DFT results

crystal & space group & system & lab value & functional & remark & result \\
\hline
Ga6TeSe3S2 & - & sheet & - & HSE06@PBE & - & calculated minimum direct band gap 2.885 eV \\
In$_4$ScLa$_3$ & I4mm & - & - & MS2 & - & electronic DOS g(E$_F$) 0.961 states/eV per atom \\
Ga$_3$As$_2$Sb & I$\bar{4}$m2 & - & - & r²SCAN & - & elastic constant C$_{33}$ 104.3 GPa; elastic constant C$_{44}$ 48.38 GPa; VRH Poisson's ratio 0.240; empirical-model Hv 6.159 GPa; longitudinal wave velocity of the polycrystalline aggregate 4.710 km/s; transverse wave speed c$_T$ in a polycrystalline solid 2.753 km/s \\
LiNa$_5$F$_6$ & C2/m & - & - & GGA-PBEsol & - & calculated minimum direct band gap 6.165 eV \\
VHfN$_2$ & Imm2 & - & - & GGA-PBEsol & - & DOS within ~0.2 eV of E$_F$ 0.553 states/eV per atom; avg. Fermi velocity v$_F$ 2.016 10⁵ m/s; spin polarization around the Fermi energy -16.23 %; largest on-site spin moment 0.368 μ_B \\
ordered Ge$_{0.25}$Si$_{0.75}$O$_2$ & Cmmm & - & - & B3LYP & - & calculated E$_g$ 6.25 eV \\
BaCa2PAs & P4mm & +1.6% biaxial strain in the (100) plane & - & GW (G0W0@PBE) & - & calculated E$_g$ 2.28 eV \\
titanium(IV) carbide & Fm$\bar{3}$m & on the lattice of HfC & unstrained TiC (NaCl type, Fm-3m): Young's modulus = 451 GPa (298 K); unstrained TiC (face centered cubic, Fm-3m): shear modulus = 186 GPa & GGA-PBEsol & - & DOS within ~0.2 eV of E$_F$ 0.178 states/eV per atom; avg. Fermi velocity v$_F$ 5.304 10⁵ m/s; Voigt–Reuss–Hill shear modulus 97.09 GPa; Young's modulus (Voigt–Reuss–Hill average) 218.0 GPa; elastic constant C$_{11}$ 175.9 GPa; elastic constant C$_{12}$ 56.57 GPa \\
lead monoselenide & - & 2D sheet & - & HSE03 & doubtful & calculated minimum direct band gap 1.549 eV \\
Tl2SrPbI6 & C2/m & -3% biaxial strain in the (001) plane & - & PET-MAD-S 1.6 (machine-learned potential) & - & strain-induced change in total energy 7.282 meV per atom; average in-plane normal stress (+ tensile, − compressive) -0.937 GPa \\
ordered K$_{1.5}$Na$_{1.5}$Cu$_3$As$_2$ & Cm & - & - & PET-OMat-S (machine-learned potential) & - & Voigt–Reuss–Hill shear modulus 10.88 GPa; Young's modulus (Voigt–Reuss–Hill average) 28.40 GPa; VRH Poisson's ratio 0.306; longitudinal wave velocity of the polycrystalline aggregate 3.140 km/s; transverse wave speed c$_T$ in a polycrystalline solid 1.661 km/s; Debye temperature (elastic) 194.8 K \\
Ti$_3$Zr$_2$Hf$_2$N$_7$ & R3m & -0.75% biaxial strain in the (0001) plane & - & PET-OMAD-S (machine-learned potential) & - & mean atomic volume 10.5 Å3/atom \\
Nb$_2$Hf$_3$N$_5$ & R$\bar{3}$m & - & - & WC & - & DOS within ~0.2 eV of E$_F$ 0.349 states/eV per atom \\
ordered Zn$_{0.5}$Cd$_{0.5}$CO$_3$ & R$\bar{3}$ & - & - & HSE06@PBE & - & calculated minimum direct band gap 6.062 eV \\
AlInO$_3$ & R32 & -0.75% biaxial strain in the (11-20) plane & - & GGA-PBE & doubtful & hole effective mass (harmonic mean over directions) 1.808 m_0 \\
BiBaLi & P$\bar{6}$2m & +1% uniaxial strain along [0001] & - & HSE06@PBE & - & calculated minimum direct band gap 1.081 eV \\
BiNb$_2$TaO$_{10}$ & Amm2 & on the lattice of TaNb2VO10 & - & HSE & - & calculated minimum direct band gap 3.492 eV \\
Ga5AlN5P & Cm & -0.5% uniaxial strain along [010] & - & GGA-PBE & - & maximum distance from N to its first-shell neighbors 2.089 Å; mean lateral strain ε$_{lat}$ 0.112 % \\
MoAs & P63/mmc & - & - & vdW-DF & doubtful: it includes the strain energy of another functional's geometry & formation energy 0.04 eV atom⁻¹ \\
phosphorus(III) iodide & P6$_3$ & - & formation enthalpy = -10.9 kcal/mol (hexagonal, 298 K) & LDA & doubtful: it includes the strain energy of another functional's geometry & formation energy -0.38 eV atom⁻¹ \\
rock-salt scandium(III) nitride & - & - & volume = 10.94 Å³/atom (diffraction) & AM05 & - & mean atomic volume 11.2 Å3/atom \\
Mo$_7$ZrSi$_8$ & Pmmm & on the lattice of ZrTi7Si8 & - & GGA-PBEsol & - & average nearest-neighbor distance 2.614 Å; mean distance between the molybdenum site and the 12 closest atoms 2.746 Å \\
ordered SnNCl$_{0.5}$Br$_{0.5}$ & - & 2D sheet & - & HSE & doubtful & EA 6.03 eV \\
Zr3GeO8 & Immm & - & - & GGA-PBE & - & density ρ 5.352 g cm⁻³; average nearest-neighbor distance 2.003 Å; lattice constant a 6.387 Å; lattice parameter b 6.788 Å; c-axis length 6.789 Å; mean distance between the zirconium site and the 6 closest atoms 2.111 Å \\